Calculated properties

Task: estimate the GFN1-xTB (tight binding) result for zinc-blende Si0.5Ge0.5.
Answer: cell volume per atom 23.1 Å3/atom

Q: What does PBEsol give for Zn2SnGeO6 (R3) (+1.6% biaxial strain in the (0001) plane)?
A: The cell volume per atom is 10.6 Å3/atom.

Task: estimate the PBE result for GaAlSb2 (R3m).
Answer: cell volume per atom 30.1 Å3/atom

Q: What does revPBE+D3(BJ) give for wurtzite AlAs (P63mc) (+3% isotropic strain within the (0001) plane)?
A: The cell volume per atom is 23.2 Å3/atom.
Measurements on unstrained AlAs (F-43m) find a volume of 22.67 Å³/atom (diffraction).

Task: estimate the PBE result for BiNbO4 (I-4m2) (pressurized to 10 GPa).
Answer: cell volume per atom 15.1 Å3/atom
Experimentally, BiNbO4 (P-1) at ambient pressure has a volume of 13.55 Å³/atom (diffraction).

Task: estimate the PBE result for TiMoPt2Ni2 (C2/m) (+2% isotropic strain within the (001) plane).
Answer: cell volume per atom 14.3 Å3/atom

Task: estimate the PET-OMat-S (machine-learned potential) result for Hf3Co3Ge2Si (P-6).
Answer: cell volume per atom 15.0 Å3/atom

Q: What does SevenNet-l3i5 (machine-learned potential) give for A15 Nb3Os?
A: The cell volume per atom is 17.4 Å3/atom.
In experiments on Nb3Os (Pm-3n), the volume is 16.79 Å³/atom (diffraction).